First-principles data

As measured, PtIn2 (Fm-3m) has a volume of 21.37 Å³/atom (diffraction).
Q: What does r2SCAN give for damiaoite (PtIn₂)?
A: The volume is 21.9 Å³/atom.

Task: estimate the HSE06 result for SnS₂ (I-42d, No. 122).
Answer: volume 29.7 Å³/atom

Task: estimate the r2SCAN result for Rh2SnSiS2 (P-1) (4 + 4 superlattice).
Answer: volume 17.2 Å³/atom

Q: What does HSE06 give for Ti₃GeN (Cmcm, No. 63)?
A: The volume is 13.2 Å³/atom.